| crystal | symmetry | functional | remark | formation energy [eV/atom] | measured |
|---|---|---|---|---|---|
| ZrTiAu8 | P4/m | PET-OMAD-S (machine-learned potential) | - | -0.40 | - |
| D019 Co₃Mo | - | DFT-LDA | doubtful: it includes the strain energy of another functional's geometry | -0.15 | formation enthalpy -21.2 kJ/mol (298 K, solid-electrolyte emf data) |
| Zn₄CuHf | No. 191 | MS2 | doubtful: it includes the strain energy of another functional's geometry | -0.15 | - |
| SnHfCu | No. 186 | TM | doubtful: it includes the strain energy of another functional's geometry | -0.38 | - |
| Ti8Mo2CuNi | I4/mmm | DFT-LDA | doubtful: it includes the strain energy of another functional's geometry | -0.09 | - |
| In3GaAlSb5 | R3m | AM05 | doubtful: it includes the strain energy of another functional's geometry | -0.08 | - |
| NbGaCa₂O₆ | No. 87 | DFT (PBEsol) | - | -2.76 | - |
| IrTiP | No. 216 | WC | - | -0.95 | - |
| Zn₅CuIr₂ | No. 139 | DFT (PBEsol) | - | -0.18 | - |
| SnMgPb₂Te₄ | No. 160 | HSE06 hybrid DFT | doubtful: it includes the strain energy of another functional's geometry | -0.52 | - |
| IrNaRb₂Cl₆ | No. 87 | PET-MAD-S 1.6 (machine-learned potential) | - | -1.66 | - |
| GaCd₂NaSe₄ | No. 31 | HSE06 hybrid DFT | - | -0.87 | - |
| ScGe2SbTe5 | Cm | optB88-vdW | - | -0.41 | - |
| BaSrZn2 | P4/mmm | DFT-LDA | - | 0.02 | - |
| VHf₂Ti | No. 216 | AM05 | - | 0.24 | - |
| Al₄Cu₂Rh | No. 65 | vdW-DF3-opt1 | - | -0.50 | - |